[DFT-r2SCAN] CrFeSb4 (chromium iron antimonide) (No. 10): max. atomic moment = 3.08 μB, μ_0M_s = 0.00 T, modulus of the electron spin polarization P(E_F) = 0.0 %, energy of the lowest non-ferromagnetic order relative to the ferromagnetic state = -50 meV per magnetic atom
[DFT-r2SCAN] CaLa3H11 (R3m): average volume per atom = 11.8 Å3/atom
[DFT-r2SCAN] LaMgSi (lanthanum magnesium silicide) (No. 194), (10-12) surface plane: surface formation energy = 0.89 J/m2
[DFT-r2SCAN] Ir3Ge7 (iridium germanide) (No. 229), (211) surface plane: surface formation energy = 0.94 J/m2
[DFT-r2SCAN] Ni4B3 (Pnma): average volume per atom = 8.2 Å3/atom; vs measured: volume = 8.36 Å³/atom (diffraction)
[r2SCAN+rVV10] Rh4H3 (rhodium hydride) (No. 221): average volume per atom = 8.9 Å3/atom
[HSE06+D3] PbGeO3 (No. 148): calculated lowest direct bandgap = 4.32 eV, ρ = 7.43 g/cc, signed distance to the hull of all other phases (positive above) = -21 meV per atom; vs measured: PbGeO3 (phase not stated): density = 6.54 g/cm³ (single crystal)
[DFT-r2SCAN] Hf3Mo2C4 (R-3m): E_form = -0.73 eV atom⁻¹
[DFT-HSE06] ScNbN2Br2 (No. 13): calculated lowest direct bandgap = 2.47 eV
[DFT-r2SCAN] LaHfTa5Mo3 (P4/nmm): E_form = -0.09 eV atom⁻¹
[DFT-PBE] CsCl-type LaCd, (110) surface plane: E_vac − E_F = 3.18 eV
[PBEsol ΔSCF] La2BrClF4 (No. 160): Stokes shift energy of trivalent cerium = 0.65 eV, depth of the Ce³⁺ 5d level below the conduction band minimum = 1.14 eV
[r2SCAN] crystal of WS2 with niobium doping of 10^20.6 per cm³, thermally annealed at 425 °C following 1000 °C growth at anion share 0.75 under hydrogen at 10^−3.5 bar (remark: hydrogen from H2 or its compound with the anion, whichever gives it the lower chemical potential; in holes, at the solubility limit): common logarithm of the doping limit per cubic centimetre = 20.78
[DFT-r2SCAN] InSe: monolayer InSe with 1 Au and 2 O added, and 1 Se removed, structure 2388cd: E_rel (start = 0) = -2.95 eV
[r2SCAN+rVV10] PaC (protactinium carbide) (No. 63): ρ = 12.77 g/cc, signed distance to the hull of all other phases (positive above) = 324 meV per atom, cohesive energy E_c = 7.54 eV atom⁻¹, electronic density of states at the Fermi level N(E_F) = 1.02 per eV per atom
[r2SCAN+rVV10] Pb(OH)2 (No. 11): magnetic moment = 0.00 μB per atom